Simulation summary

Crystal  Symmetry  Case  Method  Cell volume per atom [Å³/atom]  lab value
C₁₈H₁₂CuS₁₂  P1̄  -  rVV10  12.6  volume = 12.90 Å³/atom (293 K, diffraction)
Ga₇P₆Sb  R3m  -  r²SCAN  21.4  -
Hf₂ZrO  Cc  biaxial ε∥ = -0.5%, (001) plane  MACE-MPA-0 (machine-learned potential)  17.4  -
Sc5AuAg4  P4/mmm  -  GGA-PBEsol  19.3  -
rock-salt yttrium monoselenide  Fm3̄m  -1.6% strain applied along the [001] axis  M06-SX  23.5  unstrained YSe (Fm-3m): volume = 23.19 Å³/atom (diffraction)
Nb₆C₅N  P3̄1m  -  GGA-PBEsol  10.8  -
Bi₅As₄Se  Immm  -  PET-OMat-S (machine-learned potential)  27.8  -
Cs₃Na₃Sb₂  P3m1  -  SG4  41.9  -